{"formula": "Ga2BN2P", "sg": "Imm2", "case": "(100) surface, 9.6 Å film", "xc": "HISS", "electron affinity [eV]": 3.23}
{"formula": "Pt2Se3Te", "sg": "P2/m", "case": "2D sheet, 1-layer", "xc": "r2SCAN+rVV10", "electron affinity [eV]": 4.82}
{"formula": "β-MgMoO4", "sg": "C2/m", "case": "Te substituting for Mg (site 2 of 2), 1 in 8", "xc": "DD-RSH-CAM", "calculated widest gap near the Fermi level [eV]": 3.540, "calculated gap between filled and empty levels [eV]": 2.638, "expt.": "undoped MgMoO4 (C2/m): band gap = 4.97 eV (single crystal, optical absorption edge)"}
{"formula": "Mg2Sc3Hf", "sg": "P4/mmm", "xc": "r2SCAN meta-GGA", "bulk modulus [GPa]": 58}
{"formula": "CrNi3S4", "sg": "P-43m", "case": "neutral B_i defect, cell size N_atoms = 32", "xc": "DFT-LDA", "density of states within about 0.4 eV of the Fermi level [states/eV per atom]": 0.684, "net spin moment of the cell [μB]": 0.000, "largest spin moment on one atom [μB]": 0.000}
{"formula": "Mg3MnO4", "sg": "I4/mmm", "case": "(100) slab, film 4.3 angstroms in thickness", "xc": "BEEF-vdW", "remark": "not the ground state", "magnetic moment [μB/atom]": 0.62}
{"formula": "Zr3C2", "sg": "R-3m", "case": "(11-20) slab, film 8.3 angstroms in thickness", "xc": "r2SCAN+SOC", "work function [eV]": 2.99}
{"formula": "Nb3SnS6", "sg": "P6322", "case": "V substituting for Nb (site 2 of 2), 1 in 12", "xc": "HSE06 hybrid DFT", "density of states within about 0.4 eV of the Fermi level [states/eV per atom]": 0.260}